Calculations on CsAlMo₂O₈ (cesium aluminum molybdenum oxide) in P-3m1 with PBE yield a volume of 19.2 Å³ per atom. Experimentally, it has a volume of 17.87 Å³/atom (diffraction).

Calculations on SrHfO3 in R-3c with r2SCAN yield a density of 7.61 g/cm³, an energy above competing phases of -44 meV/atom and a cohesive energy of 6.98 eV/atom. Experiment gives SrHfO3 (perovskite) a density of 7.74 g/cm³ (from unit-cell volume).

With r2SCAN, we obtain for MnNiCuSb (manganese nickel copper antimonide) in F-43m a net moment of 1.10 μB per atom. Experiment gives MnNiCuSb (F-43m) a saturation moment per atom of 0.9625 μB (LiMgPdSb-type cubic Heusler, powder, 5 K, SQUID VSM magnetisation).

With PBE, we obtain for La3Te4 in I-43d an energy of formation of -1.60 eV per atom.

With a fit to the RPA's screening (on r2SCAN's bands), we obtain for B2 CsI an inverse range of the screening of 1.16 Å⁻¹.

With r2SCAN, we obtain for CsMnO₃ (cesium manganese oxide) in Pbcm a net moment of 0.00 μB per atom.

Calculations on Rb2CuFeCl6 in R-3m with r2SCAN+rVV10 yield a calculated least direct gap of 0.21 eV.

With PBE0, we obtain for PbZrF6 in Cmme a calculated least direct gap of 7.23 eV, a calculated band gap with spin-orbit coupling of 6.70 eV, a density of 5.99 g/cm³ and an energy above competing phases of -17 meV/atom. Experiment gives PbZrF6 (Cmme) a density of 5.9 g/cm³.

With r2SCAN, we obtain for Fe1 O5 Si1 Ti1 in C2/c a density of 3.88 g/cm³, an energy above competing phases of 28 meV/atom and a cohesive energy of 6.24 eV/atom.

With r2SCAN+rVV10, we obtain for Cd2SnGeAs4 in I-4 a density of 5.62 g/cm³, an energy above competing phases of 3 meV/atom and a cohesive energy of 2.96 eV/atom.

With derived from the RPA on formation and cohesion (on PBEsol's orbitals), we obtain for NaLi2BN2 in Pnnm a formation energy per N atom by the RPA of -2.48 eV.

Calculations on Ra₃Ba₅Pb₄ intermetallic in Pm with r2SCAN+rVV10 yield an energy of formation of -0.69 eV per atom.

Calculations on alpha-Mg₂C₃ with AFQMC on cohesion (with the RPA's size correction) yield a cohesive energy by AFQMC of 5.06 eV per atom and a share of the cohesive energy that comes from correlation of 32 %.

With DD-r2SCANH with spin-orbit coupling, we obtain for ordered CaBr₀.₅Cl₁.₅ in I2₁2₁2₁ a calculated band gap of 7.56 eV.

Calculations on AgBiSn₂Se₄ (silver bismuth tin selenide) in R-3m with r2SCAN+rVV10 yield a density of 6.98 g/cm³, a cohesive energy of 3.30 eV/atom and a states at Fermi level of 0.005 per eV per atom.

Calculations on LuAgOSe in Ibca with r2SCAN+rVV10 yield a volume of 17.5 Å³ per atom.

Calculations on KGeBr3 in I4/mcm with r2SCAN+rVV10 yield an energy of formation of -1.13 eV per atom.

With r2SCAN+rVV10, we obtain for TlI in Fm-3m a density of 6.55 g/cm³, an energy above competing phases of 20 meV/atom and a cohesive energy of 2.61 eV/atom. In experiments on TlI (Cmcm), the cohesive energy is 2.1 eV per atom. In experiments on TlI (phase not stated), the density is 7.1 g/cm³ (one of two forms listed, form not named).

With r2SCAN, we obtain for Cu2NiSnS4 in I-4 a density of 4.72 g/cm³ and a cohesive energy of 3.86 eV/atom.

With PBE, we obtain for Sc₂NiGe (scandium nickel germanide) in Amm2 a volume of 18.0 Å³ per atom.

With r2SCAN, we obtain for Li₃Hg intermetallic in I4₁32 an energy of formation of -0.21 eV per atom.

With PBE, we obtain for CsFe₂As₂ (cesium iron arsenide) in I4/mmm an energy of formation of -0.30 eV per atom.

Calculations on Rb₂ZnCo₂Se₄ (rubidium zinc cobalt selenide) in P4₂/nnm with r2SCAN yield a largest atomic moment of 2.30 μB, a magnetisation of 0.00 T and a lead of parallel spins over the best other order of -101 meV per magnetic atom.

Calculations on F3 Nb1 O1 in I4 with r2SCAN+rVV10 yield a density of 4.11 g/cm³, an energy above competing phases of 32 meV/atom and a cohesive energy of 5.71 eV/atom.